Calculated properties

With GGA-PBEsol, we obtain for the (11-20) surface of NaSbTe2 (P3m1) (13.0 Å film) (remark: doubtful: the cells may differ in a second way, such as a distortion that only some of them made, so their differences needn't come from the stated change) a valence band maximum below the vacuum level of 5.10 eV. Calculations on neutral antisite iron on the hafnium sublattice (FeHf) (13-fold site) in Hf-Fe-Ga compound Hf6FeGa2 (P-62m) (27-atom cell) with DFT-LDA yield a density of electronic states g(E) within roughly 0.4 eV on either side of the Fermi level of 0.998 states/eV per atom, a spin polarization ratio near the Fermi energy of -3.94 %, a M_tot per cell of 1.559 Bohr magnetons and a largest on-site spin moment of 1.998 Bohr magnetons. With GGA-PBE, we obtain for the (10-10) CNZr2 surface (R-3m) (4.7 Å film) (remark: doubtful: it includes the strain energy of another functional's geometry) a surface energy σ of 3.25 J/m2. With GGA-PBE, we obtain for AsGaInN (Pmc21) a density of electronic states g(E) within roughly 0.4 eV on either side of the Fermi level of 0.174 states/eV per atom. With MACE-MPA-0 (machine-learned potential), we obtain for the (001) orthorhombic perovskite AlO3Sc surface (7.4 Å film) a surface energy σ of 1.59 J/m2. Calculations on the (010) GeLi4O6Si surface (Cm) (9.5 Å film) with HSE06@PBE yield a theoretical lowest direct band-gap energy E_dir of 6.035 eV. In experiments on WTe2 (Pmn21), the work function is 4.9 eV ((001) face, laser ARPES). Calculations on an isolated sheet of tungsten telluride WTe2 (Pmn21) (2 layers) with PBE+D3(BJ) yield an electron work function of 4.35 eV. With GGA-PBEsol, we obtain for C2SiW (R3m) a lattice constant a of 3.090 Å and a lattice constant c of 16.74 Å.